Computed values

Compound & Symmetry & System & Method & Remark & Result & measured \\
\hline
tetragonal lead titanium oxide & P4mm & P-on-Pb substitution (P$_\text{Pb}$), 1 out of 8 & HSE06 & - & computed largest energy gap near the Fermi level 2.506 eV; computed highest occupied to lowest unoccupied eigenvalue gap 0.348 eV; net magnetic moment of the simulation cell (spin only) 1 μB; maximum site-projected spin moment 0.225 μB & - \\
rubidium cadmium iridium chloride RbCdIrCl$_6$ & P312 & - & DD-RSH-CAM & - & computed largest energy gap near the Fermi level 6.297 eV; computed highest occupied to lowest unoccupied eigenvalue gap 6.297 eV & - \\
TiSi$_2$C$_3$ & Cm & neutral Si-site vacancy (V$_\text{Si}$) (site 2 of 4), 48-atom supercell & LDA & - & computed largest energy gap near the Fermi level 0.353 eV; computed highest occupied to lowest unoccupied eigenvalue gap 0.353 eV & - \\
ordered Mg$_{0.125}$Cd$_{0.125}$Zn$_{0.75}$S & P$\bar{4}$2m & neutral Zn antisite on the S site (Zn$_\text{S}$) (next to 1 Mg and 3 Zn), 32-atom supercell & r²SCAN & - & computed largest energy gap near the Fermi level 1.602 eV; computed highest occupied to lowest unoccupied eigenvalue gap 0.000 eV & - \\
Si$_7$CGe$_6$ & R3 & Al-on-Si substitution (Al$_\text{Si}$) (site 3 of 3), 1 out of 14 & GFN1-xTB (tight binding) & - & computed largest energy gap near the Fermi level 0.381 eV; computed highest occupied to lowest unoccupied eigenvalue gap 0.000 eV & - \\
silver zinc aluminum oxide AgZn$_2$AlO$_4$ & I$\bar{4}$2m & - & DD-RSH-CAM & - & computed largest energy gap near the Fermi level 3.348 eV; computed highest occupied to lowest unoccupied eigenvalue gap 3.348 eV & - \\
AgRbSiF$_6$ & P312 & - & HSE06 & - & computed largest energy gap near the Fermi level 5.375 eV; computed highest occupied to lowest unoccupied eigenvalue gap 5.375 eV & - \\
potassium copper hydride KCuH$_2$ & I$\bar{4}$2d & - & HSE06 & - & computed largest energy gap near the Fermi level 3.495 eV; computed highest occupied to lowest unoccupied eigenvalue gap 3.495 eV & - \\
disodium hexachloropalladate & - & isolated sheet & HSEsol & - & computed largest energy gap near the Fermi level 3.065 eV; computed highest occupied to lowest unoccupied eigenvalue gap 3.065 eV & - \\
ilmenite-type ZnSnO3 & R-3 & - & r²SCAN0 & - & computed largest energy gap near the Fermi level 4.578 eV; computed highest occupied to lowest unoccupied eigenvalue gap 4.578 eV & optical gap = 3.7 eV (at an unstated temperature, by optical absorption) \\
gallium mononitride & - & Bi-on-Ga substitution (Bi$_\text{Ga}$), 1 out of 18 & HSE06 & - & computed largest energy gap near the Fermi level 1.729 eV; computed highest occupied to lowest unoccupied eigenvalue gap 1.729 eV & undoped GaN (hexagonal, P63mc): band gap = 3.4 eV \\
ordered Mg$_{1.5}$Cd$_{0.5}$SnO$_4$ & C2/m & Al-on-Sn substitution (Al$_\text{Sn}$), 1 out of 4 & RS-DDH & - & computed largest energy gap near the Fermi level 2.461 eV; net magnetic moment of the simulation cell (spin only) 1 μB; maximum site-projected spin moment 0.232 μB & - \\
NbS2Br2 & - & Te substituting for Br in a sheet, 1 in 12 & HSE06 & - & computed largest energy gap near the Fermi level 1.318 eV; computed highest occupied to lowest unoccupied eigenvalue gap 1.318 eV; net magnetic moment of the simulation cell (spin only) 1 μB; maximum site-projected spin moment 0.552 μB & - \\
francium iridium oxide Fr$_4$IrO$_4$ & C2/m & - & HSE06 & not the ground state; doubtful & computed largest energy gap near the Fermi level 2.023 eV & - \\
BiMg$_2$PO$_6$ & Cmcm & - & DD-r²SCANH & - & computed largest energy gap near the Fermi level 6.537 eV; computed highest occupied to lowest unoccupied eigenvalue gap 6.537 eV & - \\
HfGe$_2$Si$_3$N$_8$ & C2/m & In-on-Si substitution (In$_\text{Si}$) (6-fold site), 1 out of 6 & r²SCANh & doubtful & computed largest energy gap near the Fermi level 1.506 eV; net magnetic moment of the simulation cell (spin only) 1 μB; maximum site-projected spin moment 0.175 μB & - \\